First-principles data

HISS predicts that Ta3Ti2W3 (Immm) has an average volume per atom of 16.8 A^3/atom.

DFT (r2SCAN) predicts that rhombohedral CoNb$_{2}$W (R-3m, rhombohedral) has an average volume per atom of 16.1 A^3/atom.

DFT (r2SCAN) predicts that trigonal Ni$_{3}$Fe$_{2}$Ge (P-3m1, trigonal) has an average volume per atom of 11.7 A^3/atom.

r2SCAN+D3(BJ) predicts that orthorhombic Mg$_{2}$Ca$_{2}$SiGe (Pmc2$_{1}$, orthorhombic) has an average volume per atom of 22.6 A^3/atom.

rVV10 gives monoclinic Hf$_{4}$Se$_{2}$TeS$_{5}$ (Cm, monoclinic) an average volume per atom of 25.0 A^3/atom.

DFT-LDA gives hexagonal CdPbSe$_{2}$ (P6$_{3}$mc, hexagonal) (-4.5% axial strain in the [11-20] direction) an average volume per atom of 28.4 A^3/atom.

GFN1-xTB (tight binding) gives rhombohedral Bi$_{2}$InSe$_{4}$ (R-3m, rhombohedral) an average volume per atom of 25.1 A^3/atom.

DFT-LDA predicts that orthorhombic Sn$_{3}$Mg$_{4}$ (Immm, orthorhombic) has an average volume per atom of 22.9 A^3/atom.

DFT (PBEsol) predicts that monoclinic CuIn$_{4}$O$_{7}$ (C2/m, monoclinic) (pressurized to 16 GPa) has an average volume per atom of 10.9 A^3/atom.

Measurements on C14H10N2 (P21/c) find a volume of 9.51 Å³/atom (296 K, diffraction). r2SCAN+D3(BJ) gives monoclinic C$_{14}$H$_{10}$N$_{2}$ (P2$_{1}$/c, monoclinic) an average volume per atom of 9.0 A^3/atom.

r2SCAN+rVV10 predicts that trigonal NbSn$_{2}$TiSe$_{8}$ (P3m1, trigonal) ((0001) in-plane biaxial strain of -2%) has an average volume per atom of 23.6 A^3/atom.

DFT (PBEsol) gives InSc3N4 (R3m) an average volume per atom of 14.5 A^3/atom.